Computed values

| Compound | Symmetry | Case | Theory | Remark | Result | measured |
|---|---|---|---|---|---|---|
| bcc tungsten | - | Pb on a lattice site, 1/54 substitution | HSE06 | doubtful | density of states N(E) averaged over approximately E_F ± 0.4 eV 0.353 states/eV per atom | - |
| (0 0 1)-oriented RbAu2PSe4 surface | I222 | 13.1 Å thin film | HSE06 | - | IP 5.8 eV | - |
| Ba2InPbP | - | thin (010)-oriented layer, ≈10-Å-thick layer with the outermost In substituted by Al, indices in the ordered crystal's lattice basis | HSE06 | - | EA 2.7 eV | - |
| Ge4SSe2Te | Pm | sheet, 1 layer | LDA | doubtful: it includes the strain energy of another functional's geometry | enthalpy of formation -0.1 eV atom⁻¹ | - |
| B20 cobalt monosilicide | P2_13 | Nb dopant on a Si site, 1/16 substitution | PET-MAD-S 1.6 (machine-learned potential) | - | substitution energy E_sub 1.7 eV | - |
| (0 1 0)-oriented V3Mo2Ru surface | Cmmm | 12.8 Å thin film | PBEsol | - | specific surface energy 3.0 J m⁻² | - |
| Nb3Si2 | P4/mbm | Ga dopant on a Nb site (4-fold site), 1/18 substitution | r²SCAN+SOC | - | density of states N(E) averaged over approximately E_F ± 0.4 eV 0.470 states/eV per atom | - |
| GaAlSe3 | C2/m | - | rev-vdW-DF2 | - | mean atomic volume 25 Å^3/atom | - |
| (10-10)-oriented ZrPo surface | P6_3/mmc | 13.0 Å thin film | HSE06 | doubtful: it includes the strain energy of another functional's geometry | specific surface energy 0.4 J m⁻² | - |
| SrIr2Ge2 | I4/mmm | - | HSE06 | - | density of states N(E) averaged over approximately E_F ± 0.4 eV 0.216 states/eV per atom | - |
| (1 1 0)-oriented Rh4Cu surface | I4/m | 8.4 Å thin film | r²SCAN | - | specific surface energy 2.7 J m⁻² | - |
| HfCoSi2 | Cmcm | - | WC | - | density of states N(E) averaged over approximately E_F ± 0.2 eV 0.394 states/eV per atom | - |
| A15 Cr3Pt | - | Mn dopant on a Pt site, 1/8 substitution | r²SCAN | - | density of states N(E) averaged over approximately E_F ± 0.4 eV 1.251 states/eV per atom | - |
| Zr2Co3Si5 | C2/c | Ge substituting for Si (site 1 of 3), 1 in 20 | PBEsol | - | substitution energy E_sub 0.7 eV | - |
| (1 0 0)-oriented Rb2MgCl2Br2 surface | I4/mmm | 12.5 Å thin film | r²SCAN | - | IP 6.0 eV | - |
| monoclinic tungsten trioxide | P2_1/c | Re dopant on a W site (site 1 of 2), 1/8 substitution | WC | - | calculated E_gap (HOMO-LUMO) 0.000 eV | - |
| (1 1 0)-oriented Y2RuNi surface | P4/mmm | 7.1 Å thin film | r²SCAN | - | WF 3.7 eV | - |
| (0 0 1)-oriented VAl12 surface | Im-3 | 3.8 Å thin film | PBEsol | - | calculated band gap 0.0 eV | - |
| MgHf12Al3 | P4/mmm | neutral H at an interstitial site, supercell size: 32 atoms | r²SCAN | - | density of states N(E) averaged over approximately E_F ± 0.4 eV 0.729 states/eV per atom | - |
| In4GaAl2As7 | P1 | neutral As vacancy (site 3 of 7), 28-atom cell, from the pure elements | r²SCAN | doubtful: it includes the strain energy of another functional's geometry | E_form 3.8 eV | - |
| RuRh2Pd | R-3m | (11-20) surface, 9.4 Å film | vdW-DF3-opt2 | - | density of states N(E) averaged over approximately E_F ± 0.2 eV 1.395 states/eV per atom | - |
| NpSeO5 | P21/m | - | r²SCAN+D3(BJ) | - | mean atomic volume 15 Å^3/atom | volume 15.07 Å³/atom (296 K, diffraction) |
| Zr4CuC2N | R-3m | - | HISS | - | calculated band gap 0.0 eV | - |
| MoRu6Al5 | Immm | - | r²SCAN | - | cell parameter a 4.252 Å; lattice parameter b 6.003 Å; length of lattice vector c 12.72 Å | - |
| (11-20)-oriented V4InC2Sb surface | P-6m2 | 7.7 Å thin film | HSE06 | - | density of states N(E) averaged over approximately E_F ± 0.2 eV 0.393 states/eV per atom | - |
| YCuIn | P31m | - | r²SCAN | doubtful: the k-mesh, or the interpolation on it, may be too coarse | cell parameter a 7.502 Å; length of lattice vector c 3.862 Å | - |
| (11-20)-oriented Ti2PtAgAl2 surface | P-6m2 | 8.8 Å thin film | HSE06 | - | WF 4.7 eV | - |
| (1 0 0)-oriented PtAu surface | Cmmm | 8.3 Å thin film | vdW-DF3-opt1 | - | WF 5.3 eV | - |
| Ti4Mo | I4/m | - | PET-OMat-S (machine-learned potential) | - | enthalpy of formation 0.0 eV atom⁻¹ | - |
| ordered HfSe1.4Te0.6 | P3m1 | neutral Te vacancy (site 3 of 3), supercell size: 45 atoms | OFR2 | - | density of states N(E) averaged over approximately E_F ± 0.4 eV 0.301 states/eV per atom | - |
| BaPt2Zn4 | P4_2/mnm | - | r²SCAN+D3(BJ) | - | mean atomic volume 18 Å^3/atom | - |
| (1 0 0)-oriented GaB2P3 surface | Imm2 | 8.4 Å thin film | r²SCAN | - | IP 5.7 eV | - |